{"compound": "TiNb2MoN4", "space_group": "P-6m2", "method": "r²SCAN", "volume per atom [Å3/atom]": 10.4}
{"compound": "Sr2HoSbO6", "space_group": "P21/c", "method": "r²SCAN", "volume per atom [Å3/atom]": 14.0}
{"compound": "Sn4CuBiTe6", "space_group": "P63", "method": "r²SCAN", "volume per atom [Å3/atom]": 34.6}
{"compound": "BaRb4Sb2", "space_group": "R-3m", "method": "r2SCAN+rVV10", "volume per atom [Å3/atom]": 44.3}
{"compound": "K2MgPb6", "space_group": "P-3m1", "method": "r²SCAN", "volume per atom [Å3/atom]": 33.2}
{"compound": "SnTaSe2", "space_group": "P-6m2", "method": "GGA-PBE", "volume per atom [Å3/atom]": 24.1}
{"compound": "CoCuLi2O4", "space_group": "P2/m", "method": "r2SCAN+U", "volume per atom [Å3/atom]": 8.3}
{"compound": "PdCu2Zn", "space_group": "P4/mmm", "method": "r²SCAN", "volume per atom [Å3/atom]": 12.8}
{"compound": "KGa2H2Te", "space_group": "Cm", "method": "r²SCAN", "volume per atom [Å3/atom]": 24.3}
{"compound": "Ru2Sc", "space_group": "Fd-3m", "method": "r²SCAN", "volume per atom [Å3/atom]": 16.2}
{"compound": "FeRh3", "space_group": "Cmmm", "method": "r²SCAN", "volume per atom [Å3/atom]": 13.5}
{"compound": "CaSrGe", "space_group": "Pnma", "method": "r2SCAN+rVV10", "volume per atom [Å3/atom]": 30.1, "measured": "volume 30.77 Å³/atom (diffraction)"}
{"compound": "Li3RbCl4", "space_group": "Pmmm", "method": "r2SCAN+rVV10", "volume per atom [Å3/atom]": 21.1}
{"compound": "Al3CuLa3Ge2", "space_group": "P-62m", "method": "GGA-PBEsol", "volume per atom [Å3/atom]": 21.8}
{"compound": "AlRhO3", "space_group": "C2/m", "method": "r²SCAN", "volume per atom [Å3/atom]": 10.6}
{"compound": "ScHg2KTe4", "space_group": "C2/m", "method": "r²SCAN", "volume per atom [Å3/atom]": 34.5}